Calculated properties

Task: estimate the DFT (PBEsol) result for the (11-20) surface plane of ordered InP0.5As0.5 (P3m1, #156) (4.2 Å film).
Answer: electron affinity 3.62 eV

Task: estimate the GFN1-xTB (tight binding) result for B4As3N (P-43m, #215).
Answer: compression modulus 184 GPa

Task: estimate the PET-MAD-S 1.6 (machine-learned potential) result for the (100) surface plane of ordered PdSn0.5Ge0.5 (Pmn21, #31) (5.3 Å film).
Answer: γ_surf 1.09 J m-2

Q: What does PET-OMAD-S (machine-learned potential) give for the (001) surface plane of WC (Cmcm, #63) (8.9 Å film)?
A: The γ_surf is 3.33 J m-2.
Experimentally, WC (P-6m2) has a mean surface energy of 2.8 J/m².

Task: estimate the DFT (PBEsol) result for full-Heusler Co2FeGe.
Answer: cell volume per atom 11.4 Å^3/atom

Q: What does DFT (PBE) give for Mo2Ta2HfC5 (C2/m, #12)?
A: The Hill-averaged shear modulus G_H is 190.7 GPa, the isotropic Young's modulus in the Voigt–Reuss–Hill (VRH) scheme is 471.3 GPa, the ν_VRH is 0.236, the polycrystalline P-wave velocity is 6.837 km s⁻¹, the transverse wave speed c_T in a polycrystalline solid is 4.021 km s⁻¹ and the θ_D from elastic constants is 593.8 K.

Task: estimate the RPBE result for a sheet of VCl3.
Answer: frequency of the highest optical mode at Γ in the computed cell 344.6 cm-1 and largest atomic spin magnetic moment 1.998 μ_B

Q: What does DFT-LDA give for WGeSi (Ibam, #72)?
A: The near-Fermi-level density of states (DOS, window half-width ≈ 0.4 eV) is 0.199 states/eV per atom.

Task: estimate the PBE+D3(BJ) result for the (0001) surface plane of corundum-type In2O3 (R-3c, #167) (12.3 Å film).
Answer: ionization potential (IP) 6.14 eV
When In2O3 (Ia-3) is measured, the ionisation energy is 8.15 eV.

Task: estimate the optB88-vdW result for a neutral lithium-on-gallium antisite (Li_Ga) in Ga2Li3 (R-3m, #166) (35-atom cell, Ga-rich) (remark: doubtful: it includes the strain energy of another functional's geometry).
Answer: defect formation enthalpy ΔH_f 1.30 eV

Task: estimate the DFT (r2SCAN) result for fcc La.
Answer: near-Fermi-level density of states (DOS, window half-width ≈ 0.4 eV) 1.605 states/eV per atom

Q: What does DFT (r2SCAN) give for GaRhTh (P31m, #157)?
A: The unit cell dimension a is 7.182 Å and the c-axis lattice parameter is 4.093 Å.

Task: estimate the DFT (PBE) result for ordered W0.5Mo0.5Si2 (C2/m, #12).
Answer: closest atom–atom distance 2.600 Å

Q: What does DFT (r2SCAN) give for ordered AlP0.5As0.5 (Cm, #8)?
A: The cell volume per atom is 21.7 Å^3/atom.

Q: What does HSEsol give for LaTeCl (P4/nmm, #129)?
A: The theoretical largest energy gap near the Fermi level is 1.204 eV and the theoretical energy separation between the highest filled and lowest empty states is 1.204 eV.

Task: estimate the DFT (r2SCAN) result for the (11-20) surface plane of AgBaAs (P63/mmc, #194) (9.0 Å film).
Answer: ionization potential (IP) 3.42 eV

Task: estimate the hybrid DFT (HSE06) result for SiSe2 (Ibam).
Answer: theoretical largest energy gap near the Fermi level 2.390 eV and theoretical energy separation between the highest filled and lowest empty states 2.390 eV
As measured, SiSe2 (phase not stated) has a band gap of 2.4 eV.

Q: What does DFT (r2SCAN) give for rock-salt CsF?
A: The cell volume per atom is 27.2 Å^3/atom.
Measurements on CsF (Fm-3m) find a volume of 27.11 Å³/atom (diffraction).

Task: estimate the DFT (PBE) result for MgCa3O4 (Pm-3m, #221).
Answer: ΔE_f -2.78 eV/atom

Q: What does DFT-LDA give for TaVW2O11 (R3m)?
A: The cell volume per atom is 14.2 Å^3/atom.

Q: What does DFT (PBEsol) give for the (0001) surface plane of Au3InO2 (R-3m, #166) (6.8 Å film)?
A: The γ_surf is 0.13 J m-2.

Q: What does r2SCAN+rVV10 give for BN (P-6m2, #187)?
A: The cell volume per atom is 8.8 Å^3/atom.
In experiments on BN (F-43m), the volume is 5.91 Å³/atom (diffraction).

Task: estimate the DFT (PBEsol) result for the (001) surface plane of ZrB12 (Fm-3m, #225) (7.4 Å film).
Answer: avg. NN distance r_NN 1.741 Å, z_max − z_min of the slab's atomic positions 6.079 Å and closest atom–atom distance 1.645 Å

Task: estimate the SevenNet-l3i5 (machine-learned potential) result for MgZn2SiO5 (P4/nmm) (remark: doubtful: the cell and its end members may not have kept one structure).
Answer: mixing enthalpy with respect to P4/nmm Zn3SiO5 and P4/nmm Mg3SiO5 8.961 meV/atom

Task: estimate the DFT (PBE) result for α′-FeCo.
Answer: Hill-averaged shear modulus G_H 93.69 GPa, isotropic Young's modulus in the Voigt–Reuss–Hill (VRH) scheme 242.2 GPa, elastic constant C11 267.2 GPa, elastic constant C12 157.9 GPa, elastic constant C44 134.4 GPa and largest atomic spin magnetic moment 2.808 μ_B
In experiments on FeCo (Pm-3m), the ordered moment is 3 μB (CuZn type, for Fe, ordered state).

Q: What does HSE03 give for the (001) surface plane of B1 CaS (8.5 Å film)?
A: The theoretical band gap is 3.33 eV.
In the lab, bulk CaS (Fm-3m) shows a band gap of 4.41 eV.

Q: What does DFT (PBE) give for the (100) surface of ScVSi2 (Pmn21) (7.2 Å film)?
A: The avg. NN distance r_NN is 2.483 Å, the z_max − z_min of the slab's atomic positions is 5.734 Å and the closest atom–atom distance is 2.398 Å.

Task: estimate the DFT (PBEsol) result for a slab cut parallel to the (10-10) plane of GaSc2N3 (about 8 Å thick ({211} on the underlying cubic axes), with Al for the outermost Sc).
Answer: ionization potential (IP) 5.29 eV

Task: estimate the DFT-LDA result for hexagonal Gd2O3.
Answer: unit cell dimension a 3.679 Å and c-axis lattice parameter 5.750 Å

Task: estimate the PBE+D3(BJ) result for the (110) surface plane of Si2N2O (Cmc21, #36) (4.7 Å film) (remark: doubtful: it includes the strain energy of another functional's geometry).
Answer: γ_surf 2.01 J m-2

Q: What does PBE0@PBE give for ZrO2 (P42/nmc, #137)?
A: The theoretical minimum direct energy gap is 6.901 eV.
Measurements on ZrO2 (tetragonal, P42/nmc) find a smallest direct gap of 5.87 eV (film, nanostructure, 5 nm layers in Al2O3 nanolaminate, Al2O3 absorption subtracted, optical transmission and reflection).

Task: estimate the rSCAN result for a slab cut parallel to the (10-10) plane of Al5GaN6 (about 9 Å thick ({11-20} on the underlying hexagonal axes), with In for the outermost Al).
Answer: ionization potential (IP) 5.34 eV